Simulation summary

Task: estimate the DFT-HSE06 result for scheelite-type SrMoO4 [I4_1/a] (at 8 GPa).
Answer: cell volume per atom 13.5 Å3/atom
As measured, SrMoO4 (I41/a) at ambient pressure has a volume of 14.55 Å³/atom (diffraction).

Q: What does PET-OMat-S (machine-learned potential) give for Au5AgP [P4/mmm]?
A: The formation energy is 0.05 eV per atom.

Q: What does DFT-HSE06 give for VCrGaC [P3m1] (P3m1 order with 33% unlike pairs)?
A: The theoretical band gap is 0.00 eV.

Q: What does DFT (LDA) give for MnRuGe [P6_3/mmc] (remark: doubtful: the cell is unstable against strain in DFT)?
A: The single-crystal elastic constant C11 is 241.3 GPa, the single-crystal elastic constant C12 is 362.7 GPa, the single-crystal elastic constant C13 is 103.9 GPa, the single-crystal elastic constant C33 is 415.8 GPa and the single-crystal elastic constant C44 is 20.65 GPa.